First-principles data

Within r²SCAN+D3(BJ), CdGa<sub>2</sub>As<sub>2</sub> (No. 65) (at p = 6 GPa) is found to have a longest distance from Ga to its first shell of neighbours of 2.744 Å and a change in volume of -7.323 %.

Within DFT (PBE), BaZnSbF (No. 129) is found to have a shear modulus (Hill average) of 13.03 GPa, a Young's modulus (Hill average) of 35.39 GPa, an elastic constant C11 of 79.93 GPa, an elastic constant C12 of 27.63 GPa, an elastic constant C13 of 29.56 GPa and an elastic constant C33 of 49.38 GPa.

Within r2SCAN meta-GGA, carbon (No. 206) is found to have a lattice constant a of 4.472 Å, a density of 3.567 g/cm³, a mean distance to the nearest neighbour of 1.450 Å, a shortest distance from C to its first shell of neighbours of 1.450 Å and a longest distance from C to its first shell of neighbours of 1.630 Å. Measurements on C (hexagonal, P63/mmc) find a density of 2.26 g/cm³ (293 K).

An isolated sheet of Bi<sub>2</sub>Sb<sub>2</sub>Te<sub>3</sub>Se<sub>3</sub> (biaxial in-plane strain ε = -0.8%) was studied in DFT (PBEsol), where its ionization energy equals 5.29 eV.

beta-TaRu was studied in WC, where its volume equals 15.6 Å³/atom. Measurements on it find a volume of 16.19 Å³/atom (diffraction).

NaTiAs (P4/nmm) was studied in PET-OMat-S (machine-learned potential), where its elastic constant C44 equals 21.15 GPa, its Poisson's ratio (Hill average) equals 0.288, its longitudinal speed of sound in a polycrystal equals 4.233 km/s, its transverse speed of sound in a polycrystal equals 2.311 km/s and its elastic Debye temperature equals 276.4 K.

Within DFT-LDA, TaNbP2 (Imm2) (+1% biaxial strain in the (010) plane) is found to have a lowest optical phonon at the zone centre (negative if imaginary) of 160.8 cm⁻¹.

cotunnite-type barium hydride (+2.4% [100] uniaxial strain, lateral dimensions fixed) was studied in DFT (PBEsol), where its mean distance to the nearest neighbour equals 2.638 Å, its shortest distance from Ba to its first shell of neighbours equals 2.564 Å and its longest distance from Ba to its first shell of neighbours equals 2.952 Å.

An isolated sheet of CoSb<sub>2</sub>Te<sub>4</sub> (biaxial in-plane strain ε = -1.5%) was studied in DFT (PBE), where its mean distance to the nearest neighbour equals 2.832 Å, its height between the outermost atoms equals 10.62 Å, its shortest distance from Sb to its first shell of neighbours equals 2.955 Å and its longest distance from Sb to its first shell of neighbours equals 3.231 Å.

Within DFT (PBEsol), Nb2Ru4CuAl3 (Amm2) (-0.8% biaxial strain in the (010) plane) is found to have a volume of 14.0 Å³/atom.

Within DFT (PBE), CdSnSSe (No. 123) is found to have a volume of 24.3 Å³/atom.

TlGeI<sub>3</sub> (No. 160) (+1.6% [0001] uniaxial strain, lateral dimensions fixed) was studied in r2SCAN meta-GGA, where its mean distance to the nearest neighbour equals 2.888 Å, its shortest distance from Ge to its first shell of neighbours equals 2.747 Å and its longest distance from Ge to its first shell of neighbours equals 3.371 Å.

cubic potassium antimonide (same cell size and shape as K<sub>3</sub>Bi) was studied in PET-MAD-S 1.6 (machine-learned potential), where its lowest optical phonon at the zone centre (negative if imaginary) equals 50.98 cm⁻¹.

Within Stillinger-Weber (force field), ZnHg<sub>3</sub>Te<sub>4</sub> (No. 8) is found to have a lowest optical phonon at the zone centre (negative if imaginary) of 40.10 cm⁻¹.

MgIn<sub>2</sub>TiO<sub>6</sub> (No. 123) was studied in DFT (PBEsol), where its volume equals 11.4 Å³/atom.

Within DFT-LDA, ZrVSiGe (Pmm2) is found to have a lattice constant a of 3.583 Å, a lattice constant b of 7.247 Å, a lattice constant c of 4.803 Å, a density of 6.468 g/cm³ and a mean distance to the nearest neighbour of 2.538 Å.